DFT results

## Sn3SbAs in R-3m
r²SCAN+rVV10 results
ΔE_f: 0.0 eV/atom

## CdIn2SnSb4 in I-42m, start: HSE06
G0W0@HSE06 with spin-orbit coupling results
energy margin of the class assignment at the G0W0 level: 0.01 eV
signed inversion gap at the G0W0 level (negative when bands are inverted): 0.01 eV

## lanthanum gallate in P21/m
DFT (r2SCAN) results
magnetization M: 0.0 μB/atom

## CuS in P-3m1
r²SCAN+rVV10 results
volume per atom: 17 Å³/atom
experimental value: CuS (P63/mmc): volume 17.01 Å³/atom (diffraction)

## L12 Ti3Al in Pm-3m
DFT (r2SCAN) results
magnetization M: 0.0 μB/atom

## Sr2La3Cr2Ti2N10 in I4/mmm
PBEsol+DMFT at 600 K results
magnetic-ion share of the DMFT DOS at the gap edge where that share is smaller (0 if gapless or if a wide band sets the gap): 0.00 %

## MgNi2GeO5 in C2/m
r²SCAN+U results
ΔE_f: -1.9 eV/atom

## LuFe3 in R-3m, (02-21) surface
DFT (r2SCAN) results
surface energy σ: 1.9 J m⁻²